DFT results

According to DFT (PBE), TaNb2C3 (space group Immm) has an atomic volume of 11.3 Å³ per atom. According to r2SCAN meta-GGA, L10 NiZn has an atomic volume of 11.6 Å³ per atom. As measured, it has a volume of 12.19 Å³/atom (diffraction). According to DFT (PBEsol), ordered SnS0.5Se0.5 (space group R-3m) has an atomic volume of 24.9 Å³ per atom. At the SevenNet-l3i5 (machine-learned potential) level, ordered Sn0.25Si0.75 (space group Pmma) shows an atomic volume of 23.6 Å³ per atom. According to DFT (PBE), copper (Cu) (space group Fm-3m) has an atomic volume of 12.0 Å³ per atom. Experiment gives it a volume of 11.49 Å³/atom (180 K, diffraction). According to PET-OMAD-S (machine-learned potential), SnS2 (space group Fdd2) (remark: doubtful: it relaxed to a cell whose proportions differ from the given one's by over 8%) has an atomic volume of 27.4 Å³ per atom. According to SevenNet-0 (machine-learned potential), Nb2HfO6 (space group P4_2/mnm) has an atomic volume of 12.5 Å³ per atom. At the DFT (PBEsol) level, ordered Si0.75Ge0.25 (space group P-4m2) shows an atomic volume of 20.8 Å³ per atom. At the SevenNet-l3i5 (machine-learned potential) level, potassium peroxide (KO) (space group P-62m) shows an atomic volume of 18.9 Å³ per atom. Experiment gives KO (Cmce) a volume of 19.10 Å³/atom (diffraction). According to PBE+D3(BJ), ZrVSe2Te2 (space group Pm) has an atomic volume of 23.8 Å³ per atom. At the SevenNet-l3i5 (machine-learned potential) level, orthorhombic barium metaplumbate shows an atomic volume of 16.5 Å³ per atom. Measurements on it find a volume of 15.44 Å³/atom (diffraction). At the DFT (PBEsol) level, NiCu2 (space group Fm-3m) shows an atomic volume of 13.1 Å³ per atom. According to DFT-LDA, dibarium nitride (Ba2N) (space group R-3m) has an atomic volume of 30.9 Å³ per atom. Measurements on Ba2N (R-3m) find a volume of 35.03 Å³/atom (293 K, diffraction). According to DFT (PBE), WAlSb (space group Fmm2) has an atomic volume of 17.4 Å³ per atom. According to DFT (PBEsol), HgPbS2 (space group P4/mmm) has an atomic volume of 23.0 Å³ per atom. According to EAM (force field), θ-Al2Cu (space group I4/mcm) has an atomic volume of 14.7 Å³ per atom. As measured, it has a volume of 14.96 Å³/atom (diffraction).